First-principles data

Formula; Space group; System; Theory; Remark; Result; experimental value
La2STeH2; P-3m1; -; r2SCAN; -; formation energy from the elements -1.67 eV atom⁻¹; -
PtCo2PdGe2; P3m1; -; LDA; -; formation energy from the elements -0.26 eV atom⁻¹; -
C6H4F4Br2Bi2; P-1; -; HSE06+D3; -; theoretical energy gap 1.39 eV; -
NiRh2ScB; P4/mmm; -; PET-OMat-S (machine-learned potential); -; lowest optical phonon frequency at Γ (imaginary shown as negative) 116.2 cm-1; -
MgZn2Te3; Imm2; -; PBEsol; -; formation energy from the elements -0.53 eV atom⁻¹; -
LaYO3; P2/c; -; PBEsol; -; Y-site bond length averaged over the 6 nearest neighbours 2.312 Å; -
Pb2Co2Ir2ZrHf; P-4m2; -; PBEsol; -; formation energy from the elements -0.16 eV atom⁻¹; -
Sn2Ni3Cu3; Pm; -; PBEsol; -; mean atomic volume 13.0 A^3/atom; -
HgRb2Cs2Sb2; R-3m; +1% biaxial strain in the (0001) plane; HSE06; -; "theoretical minimum direct band gap 1.400 eV; hole effective mass (harmonic mean over directions) 1.233 m₀; elastic strain energy 0.693 meV per atom; direction-averaged in-plane stress σ_ip (positive for tension) 0.206 GPa"; -
CoSc; Cmcm; on the lattice of YCo; MVS; -; "DOS near E_F (about ±0.2 eV) 0.923 states/eV per atom; spin polarization ratio near the Fermi energy -40.24 %; largest on-site spin moment 1.648 μB"; -
C22H24O4; P-1; -; GW (G0W0@PBE); -; theoretical minimum direct band gap 4.540 eV; -
Ta4HfC3N; Cm; -; r2SCAN; -; "min. Ta–1NN distance 2.124 Å; distance from Ta to its farthest first-shell neighbor 2.257 Å"; -
CoRu4V5; P4/mmm; -; PET-OMat-S (machine-learned potential); -; "G_Hill 70.04 GPa; Young's modulus E in the Hill approximation 189.5 GPa; C11 290.1 GPa; C12 184.9 GPa; C13 184.3 GPa; C33 247.9 GPa"; -
Co2NiAg3; P3m1; +1% biaxial strain in the (0001) plane; MACE-MPA-0 (machine-learned potential); -; mean atomic volume 14.9 A^3/atom; -
AgGa6Sn; Cmmm; P4/mmm order; MACE-MPA-0 (machine-learned potential); -; mean atomic volume 20.0 A^3/atom; -
Zn5S4Te; I-4; -; LDA; -; conduction-band effective mass 0.15 m₀; -
AsOF; P21; -; rev-vdW-DF2; -; hole effective mass (harmonic mean over directions) 1.868 m₀; -
C12H14N2O2Te4; P21/c; -; rVV10; -; bulk elastic modulus 12 GPa; -
AlCsSe2; Immm; at 8 GPa; HSE06+BSE; -; "optical reflectivity at a wavelength of 589 nm 17.03 %; optical constant n at 589 nm 2.405"; -
AsS2; P63/mmc; -; vdW-DF3-opt2; -; mean atomic volume 19.2 A^3/atom; -
InZn4Pt2Si; P-6m2; -; r2SCAN; -; "mass per unit volume 10.07 g/cm3; mean nearest-neighbour distance 2.558 Å; a-axis lattice constant 4.349 Å; c-axis lattice parameter 7.997 Å; In-site bond length averaged over the 3 nearest neighbours 2.511 Å"; -
Ca2TeSO8; P-4m2; -; r2SCAN; -; mean atomic volume 29.0 A^3/atom; -
HfPdCoGa; F-43m; -; PBEsol; -; bulk elastic modulus 179 GPa; -
Co4Mn3Si; P4/mmm; -; SevenNet-l3i5 (machine-learned potential); doubtful: it relaxed to a cell whose proportions differ from the given one's by over 8%; "G_Hill 76.05 GPa; Young's modulus E in the Hill approximation 197.2 GPa; C11 243.8 GPa; C12 71.13 GPa; C13 167.1 GPa; C33 216.5 GPa"; -
ScHfCoZn; P4mm; spins alternating (110) planes; r2SCAN; -; DOS near E_F (about ±0.4 eV) 0.655 states/eV per atom; -
C4H12Br4FeAs; F-43m; +3% shear strain between [001] and [110]; rVV10; doubtful; conduction-band effective mass 8.30 m₀; -
Ti5SSe5Te4; P3m1; on the lattice of Hf5SSe5Te4; r2SCAN+D3(BJ); -; DOS near E_F (about ±0.4 eV) 0.583 states/eV per atom; -
Bi2O2Se (bismuth oxyselenide); I4/mmm; -; r2SCAN; -; conduction-band effective mass 0.19 m₀; electron mass 0.37 m_e (along c)
BeHg2STe2; I-4m2; -; PET-MAD-S 1.6 (machine-learned potential); without LO-TO splitting; highest Γ-point phonon frequency 439 cm-1; -
Ca8Bi3PO2; Amm2; -; PBEsol; -; formation energy from the elements -1.61 eV atom⁻¹; -
ScLiTe2; P-3m1; -; PBEsol; -; mean atomic volume 24.7 A^3/atom; -
IrFeV4Ta2; Pm; -0.5% uniaxial strain along [010]; HSE06; -; DOS near E_F (about ±0.2 eV) 0.419 states/eV per atom; -